DFT results

revPBE run on CsCl-type AuZn finished: V/N = 16.4 Å^3/atom [lab value: volume = 15.58 Å³/atom (diffraction)]
r2SCAN+rVV10 run on elemental tin (space group Pm-3m, No. 221) finished: V/N = 28.2 Å^3/atom [lab value: Sn (I41/amd): volume = 27.05 Å³/atom (diffraction)]